Computed values

1. ScBO3 (C2/c): HSE06 cell volume per atom 9.4 Å^3/atom [measured: ScBO3 (R-3c): volume 9.93 Å³/atom (diffraction)]
2. orthorhombic Zn3SbTe2 (Cmc2_1, No. 36), (110) surface: r2SCAN+rVV10 surface energy per unit area 0.37 J/m2
3. Cs2GeSe3 (P21/c): r2SCAN+rVV10 elongation ratio of the Wulff shape 1.02, flatness of the equilibrium crystal habit 1.4, fraction of the Wulff shape covered by the predominant {hkl} family 32 %, weighted surface energy of the Wulff shape 0.22 J/m2, E_form (5 nm NP) -0.968 eV per atom, Wadell sphericity of the Wulff polyhedron 0.90
4. triclinic ordered Zn2Ga0.5Al2.5Se6 (P1, No. 1), (1-10) surface: r2SCAN+rVV10 surface energy per unit area 0.58 J/m2
5. monoclinic NbTaMgO6 (Cm, No. 8): r2SCAN0 calculated E_g 5.25 eV
6. trigonal Hf8PdGe4Te8 (P3m1, No. 156): r2SCAN density ρ 8.58 g cm⁻³, energy above the lowest-energy combination of other phases 75 meV per atom, cohesive energy 5.04 eV per atom, DOS(E_F) 0.27 per eV per atom
7. orthorhombic RhBiBa2O5 (Cmcm, No. 63): HSE06 calculated E_g^dir 1.43 eV, calculated band gap including spin-orbit coupling 1.22 eV
8. CuIrTe4 (P2/m), (10-1) surface: r2SCAN+rVV10 surface energy per unit area 0.40 J/m2